Computed values

Q: What does LAK give for the neutral v_Sr defect in cubic SrCl2 (calculated in a cell of 24 atoms)?
A: The net μ_spin per cell is 2 μB and the largest on-site spin moment is 0.154 μB.

Q: What does DFT-PBEsol give for the Cl_N defect (next to 2 Hf and 4 Zr) in HfZr3N4 (Imm2, No. 44) (Cl doping level: 6.25%)?
A: The mean density of states in a window of roughly ±0.4 eV centred on EF is 0.278 states/eV per atom.

Q: What does DFT-PBE give for the (110) facet of MnZn (Pm-3m, No. 221) (8.5 Å thick layer) (remark: not the ground state)?
A: The calculated energy gap is 0.00 eV.

Task: estimate the optB86b-vdW result for the (10-10) surface of ZrTi (P-3m1) (5.3 Å film).
Answer: work function 3.95 eV

Q: What does DFT-PBE give for the neutral v_W defect in WN (P-3m1, No. 164) (36-site supercell, μ_W at the W-rich limit) (remark: doubtful: it includes the strain energy of another functional's geometry)?
A: The ΔEf is -1.21 eV.

Task: estimate the PET-OMat-S (machine-learned potential) result for KFeSe2 (C2/c, No. 15) (remark: not the ground state).
Answer: mean atomic volume 27.9 Å³/atom

Q: What does MACE-MPA-0 (machine-learned potential) give for the (100) surface of LaSi2TaO8 (I-4m2) (10.3 Å film)?
A: The surface formation energy is 0.44 J/m².

Task: estimate the DFT (r2SCAN) result for the In_Cu defect in infinite-layer CaCuO2 (1-in-8 replacement).
Answer: lattice constant a 3.898 angstrom, lattice parameter c 3.152 angstrom, average nearest-neighbor distance at the 4-coordinate dopant site 2.038 angstrom and relative change in mean atomic volume 3.003 %

Q: What does DFT-PBEsol give for the (010) facet of PdSn (Pnma, No. 62) (7.9 Å thick layer)?
A: The work function is 4.44 eV.

Task: estimate the PET-OMat-S (machine-learned potential) result for cubic diamond (C).
Answer: polycrystalline longitudinal sound velocity 17.59 km s⁻¹, vt (polycrystal) 11.88 km s⁻¹ and Debye temperature ΘD from the average sound velocity 2160 K
Experiment gives it a longitudinal speed of sound of 18.2 km/s (diamond, 298 K), a transverse speed of sound of 12.8 km/s (diamond) and a Debye temperature of 2230 K (compiled low-temperature limit).

Task: estimate the DFT (r2SCAN) result for the (110) surface of zircon-type LuPO4 (I41/amd) (9.6 Å film).
Answer: electron affinity 2.51 eV

Q: What does DFT-PBEsol give for In3GaScAlN6 (Cm, No. 8)?
A: The electron band mass is 0.16 m₀.

Task: estimate the rev-vdW-DF2 result for a freestanding sheet of FePS3 (C2/m, No. 12) (2-layer stack).
Answer: mean nearest-neighbour distance 2.130 angstrom, z_max − z_min of the atomic positions 9.432 angstrom and mean spacing of neighbouring layers 6.302 angstrom

Task: estimate the PET-OMAD-S (machine-learned potential) result for HgZnSeTe (R3m, No. 160) (remark: without LO-TO splitting).
Answer: ω_max(Γ) 175 1/cm

Task: estimate the DFT-PBE result for the (100) facet of ZrNiGe2 (Pmn2_1, No. 31) (7.9 Å thick layer).
Answer: surface formation energy 1.22 J/m²

Q: What does DFT (LDA) give for the neutral Cu_Se defect in chalcopyrite CuGaSe2 (I-42d, No. 122) (calculated in a cell of 32 atoms) (remark: doubtful)?
A: The net μ_spin per cell is 0.001 μB and the largest on-site spin moment is 0.000 μB.